DFT results

1. RbKNaTlF6 in P-1: HSEsol enthalpy of formation -2.51 eV/atom
2. tetragonal magnesium platinum oxide Mg2PtO4 in I-42d, ion: Mn2+: a hybrid's calculation of manganese's light (HSE06 ΔSCF on r²SCAN+U's structure, scaled to measurement) Mn²⁺ emission energy 2.29 eV
3. trigonal Li2La8Si6O25 in P3: DFT-r2SCAN D_calc 4.96 g/cm3, ΔE vs. competing phases 29 meV per atom, cohesive energy per atom 6.68 eV/atom
4. orthorhombic Ba2Ga intermetallic in Pnma, (110) facet: r²SCAN+rVV10 vacuum work function 2.35 eV